With derived from a Pourbaix diagram (r2SCAN, with tabulated energies of ions and oxides), we obtain for shandite Pb2Ni3S2 a worst-case Pourbaix instability ΔG_pbx normalised per nickel atom (pH = 14, E = −0.2 to 0.2 V) of 0.23 eV.